DFT results

| compound | symmetry | case | functional | remark | calculated E_g (direct) [eV] | lab value |
|---|---|---|---|---|---|---|
| marcasite-type ruthenium ditelluride | Pnnm, #58 | - | HSEsol | - | 1.679 | - |
| AlYSc3N5 | R3m, #160 | - | HSE03 | - | 1.975 | - |
| Al5InGa2Sb2As6 | Pm | +2% uniaxial strain along [010], other dimensions held | HSEsol | - | 1.331 | - |
| ZnCdS2 | P3m1, #156 | +3% biaxial strain in the (0001) plane, other dimensions held | hybrid DFT (HSE06) | - | 2.446 | - |
| GeSi5C6 | P3m1, #156 | -4.5% biaxial strain in the (0001) plane | GW (G0W0@PBE) | - | 3.870 | - |
| InGa2YN4 | P2/m, #10 | - | hybrid DFT (HSE06) | - | 1.349 | - |
| cubic barium zirconium oxide | Pm-3m, #221 | +1.2% uniaxial strain along [001] | PBE0@PBE | - | 5.956 | unstrained BaZrO3 (cubic perovskite, Pm-3m): smallest direct gap = 4.89 eV (UV-visible transmittance) |
| InAgPBr | I212121, #24 | at 4 GPa | DFT (r2SCAN) | - | 1.026 | - |
| tetralithium silicate | Cmcm, #63 | on the lattice of Li4GeO4 | DFT (PBEsol) | - | 4.955 | - |
| SnHfSe4 | P-3m1, #164 | - | hybrid DFT (HSE06) | - | 1.657 | - |
| InGa2P3 | Cmc21 | +2% uniaxial strain along [100], other dimensions held | HSE06@PBE | - | 1.688 | - |
| strontium zirconium trioxide | Amm2, #38 | - | DFT (PBE) | - | 3.736 | - |
| hexagonal lanthanum tribromide | - | +2.4% biaxial strain in the (0001) plane | PBEsol+SOC | - | 2.917 | unstrained LaBr3 (P63/m): band gap = 5.9 eV |
| Rb3As5O9 | P31m | on the lattice of Cs3As5O9 | hybrid DFT (HSE06) | - | 4.267 | - |
| SnSi3 | P-4m2, #115 | - | DFT (PBEsol) | doubtful: the gap is so narrow that the bands may be crossed or inverted | 0.404 | - |
| CdK4P2 | R-3m, #166 | +0.8% uniaxial strain along [11-20] | HSE06@PBE | - | 1.536 | - |
| hydrogen bromide | I4mm, #107 | - | LDA+SOC | - | 3.600 | - |
| Ge5Si | I-4m2, #119 | - | SCAN | - | 0.706 | - |
| Zn2Cd2S3Se | P3m1, #156 | +1.2% uniaxial strain along [1-100] | PBE+D3(BJ) | - | 0.869 | - |
| fluorite calcium difluoride | - | -2% biaxial strain in the (001) plane | HSE06@PBE | - | 9.862 | unstrained CaF2 (Fm-3m): smallest direct gap = 12.1 eV (far-UV reflectance) |
| Zn3CdS4 | Amm2, #38 | - | HSE06@PBE | - | 2.638 | Cd0.25Zn0.75S (alloy, P63mc): band gap = 3.2 eV (film, optical absorption) |
| magnesium germanium nitride | P3m1, #156 | - | GW (G0W0@PBE) | - | 0.792 | MgGeN2 (Pna21): band gap = 4.28 eV (film, optical transmittance) |
| phosphorus(III) chloride | R-3, #148 | at 1 GPa | DFT (LDA) | doubtful: it relaxed to a cell whose proportions differ from the given one's by over 8% | 3.518 | - |
| cubic K2SnBr6 | Fm-3m | +1.5% biaxial strain in the (001) plane, other dimensions held | DFT (PBEsol) | - | 1.105 | - |
| ScAlN2 | P4/mmm | - | RPBE | - | 0.743 | - |
| ditantalum pentoxide | Pbam, #55 | +1.12% shear strain between [010] and [100] | DFT (PBEsol) | - | 2.937 | unstrained Ta2O5 (Amm2): band gap = 4.0 eV (powder, diffuse reflectance) |
| InSc2N3 | C2/m, #12 | -0.8% biaxial strain in the (001) plane | DFT (LDA) | - | 0.922 | - |
| CdI2-type magnesium diiodide | - | +2.25% shear strain between [1-100] and [11-20] | HSE06@PBE | - | 4.714 | - |
| SnSiO4 | Cmmm, #65 | -0.8% biaxial strain in the (100) plane | r²SCAN+D3(BJ) | - | 2.642 | - |
| aluminium nitride | - | - | DFT (PBE) | - | 4.056 | band gap = 6.1 eV |
| GeSiO4 | C2, #5 | - | DFT (LDA) | - | 4.407 | - |
| Al5Ga3As8 | P3m1, #156 | +2.4% biaxial strain in the (11-20) plane | PBE0@PBE | - | 2.001 | - |